NiCo5Fe6 (No. 164) / EAM (force field) / volume per atom: 11.4 Å^3/atom
Mo8Ta (No. 139) / r²SCAN+SOC / volume per atom: 15.9 Å^3/atom
Tl2CO3 (No. 12) / r²SCAN+rVV10 / volume per atom: 17.1 Å^3/atom
Nb4Sr5O15 (No. 164) / PET-OMAD-S (machine-learned potential) / volume per atom: 13.1 Å^3/atom; vs expt.: Nb4Sr5O15 (P-3c1): volume 13.30 Å³/atom (293 K, diffraction)
GaIn2Sc2N5 (No. 71) / r²SCAN / volume per atom: 11.5 Å^3/atom
U3O8 (P-31m) / r²SCAN / volume per atom: 13.5 Å^3/atom; vs expt.: volume 15.12 Å³/atom (diffraction)
Cd4Sn4S4TeSe3 (No. 42) / MACE-MPA-0 (machine-learned potential) / volume per atom: 25.1 Å^3/atom
Cd3Zn2SeTe4 (Cm) / MACE-MPA-0 (machine-learned potential) / volume per atom: 32.6 Å^3/atom
ordered MoSe1.5Te0.5 (No. 12) / r²SCAN+D3(BJ) / volume per atom: 21.7 Å^3/atom
Au2Pd2Ti3Zr5 (No. 44) / PET-OMat-S (machine-learned potential) / volume per atom: 19.3 Å^3/atom
AlAuS2 (No. 13) / HSE / volume per atom: 18.8 Å^3/atom
Cu4Hf3Si2 (No. 189) / MACE-MPA-0 (machine-learned potential) / volume per atom: 15.2 Å^3/atom
ordered YTe0.5Se0.5 (No. 194) / PET-MAD-S 1.6 (machine-learned potential) / volume per atom: 26.5 Å^3/atom
Cu3KRb2As2 (No. 166) / PET-OMAD-S (machine-learned potential) / volume per atom: 25.8 Å^3/atom
Ti3VC2N2 (Cm) / MACE-MPA-0 (machine-learned potential) / volume per atom: 9.6 Å^3/atom
RbBeF3 (P212121) / r²SCAN / volume per atom: 16.2 Å^3/atom